| Crystal | Symmetry | System | experiment | Theory | Remark | Result |
|---|---|---|---|---|---|---|
| ordered GeSe0.5Te0.5 | #8 | +1% (010) biaxial strain | - | LDA | - | atomic volume 24.1 Å^3/atom |
| ScInN2 | P4/mmm | +1% uniaxial strain along [110], other dimensions held | - | PET-MAD-S 1.6 (machine-learned potential) | - | strain energy E_s 1.189 meV atom⁻¹; σ_uniaxial (tensile > 0) 3.151 GPa |
| platinum palladium silicide (PtPdSi) | #216 | - | - | PBE | - | compression modulus 184 GPa |
| rocksalt MgO | - | - | volume 9.34 Å³/atom (diffraction) | r²SCAN | - | atomic volume 9.3 Å^3/atom |
| intermetallic CoCu | #156 | -1.5% (0001) biaxial strain | - | optB88-vdW | - | electronic DOS in a window of about ±0.2 eV centered on the Fermi energy 0.730 states/eV per atom; electron spin polarization in an energy window around E_F -53.02 %; largest atomic spin magnetic moment 1.545 μB; strain energy E_s 6.071 meV atom⁻¹; mean in-plane stress σ_∥ (positive = tensile) -6.590 GPa |
| TiZr2N3 | P-3m1 | - | - | SevenNet-l3i5 (machine-learned potential) | - | ΔE_f -1.69 eV atom⁻¹ |
| SnGe | F-43m | at 3 GPa | - | PBE | without LO-TO splitting | highest optical phonon frequency at Γ 234 cm⁻¹ |
| Mo4SSeTe6 | P3m1 | - | - | rev-vdW-DF2 | doubtful: the gap is so narrow that the bands may be crossed or inverted | calculated electronic band gap 0.13 eV |
| intermetallic FePtNi | #156 | - | - | PBEsol | - | electronic DOS in a window of about ±0.2 eV centered on the Fermi energy 0.844 states/eV per atom; average electron speed at the Fermi level 4.140 10⁵ m/s; electron spin polarization in an energy window around E_F -57.35 %; largest atomic spin magnetic moment 2.806 μB |
| TaSe2 | - | sheet, -0.75% uniaxial strain along a shortest lattice vector | - | r²SCAN | - | WF 5.54 eV |
| strontium palladium arsenide (SrPd2As2) | #139 | +1% (001) biaxial strain | - | PBEsol | - | strain energy E_s 1.110 meV atom⁻¹; mean in-plane stress σ_∥ (positive = tensile) 1.165 GPa |
| marcasite-type RuP2 | #58 | - | volume 14.42 Å³/atom (diffraction) | PBEsol | - | atomic volume 14.3 Å^3/atom |